r²SCAN predicts that LaMgPdZn2 (space group Imm2, orthorhombic) has a bulk modulus of 70 GPa.

r²SCAN+rVV10 predicts that NaPaPuS4 (space group Imma, orthorhombic) has a sizes of spin moments (with spin-orbit coupling, Pa) of 0.83 μB, a sizes of spin moments (with spin-orbit coupling, Pu) of 4.55 μB and a net spin moment (with spin-orbit coupling) of 5.78 μB per formula unit.

r²SCAN+rVV10 gives C13H17BrO5S (space group P21, monoclinic) an electrons per atom (filled shells, C 2p) of 2.9, a band centre from the valence band top (filled shells, C 2p) of -4.21 eV, an electrons per atom (filled shells, H 1s) of 0.7, a band centre from the valence band top (filled shells, H 1s) of -4.70 eV, an electrons per atom (filled shells, O 2p) of 4.6 and a band centre from the valence band top (filled shells, O 2p) of -3.36 eV.

r²SCAN predicts that BaSrAg2Te2F2 (space group P4mm, tetragonal) has an energy above hull of 7 meV/atom, a cohesive energy of 4.15 eV/atom, a density of 6.37 g/cm³ and a formation energy with spin-orbit coupling of -2.164 eV/atom.

r²SCAN gives ZrNb5Ru6 (space group P2/m, monoclinic) a nearest neighbours (Nb–Ru) of 2.66 Å, a nearest neighbours (Zr–Ru) of 2.68 Å and a nearest neighbours (Nb–Nb) of 2.72 Å.

r²SCAN+U predicts that CuZnAuO4 (space group Imma, orthorhombic) has an electrons per atom (filled shells, O 2p) of 5.1 and a band centre from the valence band top (filled shells, O 2p) of -3.38 eV.

r²SCAN gives Sc4Mg (space group I4/m, tetragonal) a mean Bader basin volume (Sc) of 23.9 Å³ and a mean Bader basin volume (Mg) of 24.9 Å³.

r²SCAN gives Sc3RuCu2 (space group Cmmm, orthorhombic) a states at the Fermi level per eV per atom of its element (Sc 3d) of 0.68, a states at the Fermi level per eV per atom of its element (Ru 4d) of 0.40 and a states at the Fermi level per eV per atom of its element (Cu 3d) of 0.13.

r²SCAN predicts that Ti8FeZn3 (space group P4/mmm, tetragonal) has a plasma frequency of 3.30 eV, a rms Fermi velocity of 2.92 ×10⁵ m/s, a resistivity times mean free path of 14.1 ×10⁻¹⁶ Ω m², a lowest plasma frequency of 1.86 eV, a highest plasma frequency of 3.82 eV and a resistivity times mean free path along best axis of 10.5 ×10⁻¹⁶ Ω m².

r²SCAN gives BaZrO3 (barium zirconate) (space group R-3, rhombohedral) a volume of 16.4 Å³ per atom. Experiment gives BaZrO3 (Pm-3m) a volume of 14.73 Å³/atom (diffraction).

r²SCAN+rVV10 gives TaPCl10 (space group P-1) a mean Bader basin volume (Ta) of 10.7 Å³, a mean Bader basin volume (P) of 5.8 Å³ and a mean Bader basin volume (Cl) of 29.3 Å³.

r²SCAN+rVV10 gives SrHgSiS4 (space group Ama2) an energy above hull of 0.0 meV/atom, a cohesive energy of 4.00 eV/atom, a density of 4.43 g/cm³ and a formation energy with spin-orbit coupling of -1.169 eV/atom.

r²SCAN+U shifted to the HSE06 gap gives Ca2TiTaO6 (space group C2/m, monoclinic) a calculated onset above band gap of 0.80 eV, an onset of direct absorption at 10 per μm of 2.92 eV, a direct absorption at 589 nm of 0.56 per μm and an efficiency of an ideal solar cell 0.5 μm thick by direct absorption of 12.5 %.

r²SCAN gives RbScHBP2O9 (space group P-1, triclinic) a bulk modulus of 60 GPa.

r²SCAN+U gives CaCr3O(PO4)3 (space group P21/m, monoclinic) an elastic constant (C11) of 138 GPa, an elastic constant (C12) of 59.9 GPa, an elastic constant (C13) of 75.9 GPa, an elastic constant (C22) of 319 GPa, an elastic constant (C23) of 50.5 GPa and an elastic constant (C33) of 222 GPa.

r²SCAN predicts that BaCuAl2 (space group R-3m, rhombohedral) has a site moments (Ba) of 0.15 μB, a site moments (Cu) of 0.03 μB and a site moments (Al) of 0.05 μB.